compound	symmetry	case	experimental value	theory	remark	result
Cu2Au7	P-31m	-	-	revTPSS	doubtful: it includes the strain energy of another functional's geometry	E_f 0.01 eV per atom
beta-LaYbS3	-	-	volume 23.58 Å³/atom (diffraction)	r²SCAN	doubtful: two programs disagree under PBEsol	V/N 23.7 Å³/atom
Co3CuAl4	P4/mmm	substitutional gallium impurity at the aluminum site (13-fold site), 1 of 16 replaced	-	HSE06	doubtful: it includes the strain energy of another functional's geometry	substitutional energy 0.60 eV
NbCr2Se6	C2/m	neutral B interstitial, 27-atom cell, from the pure elements	-	r²SCAN	doubtful: it includes the strain energy of another functional's geometry	ΔE_f 0.94 eV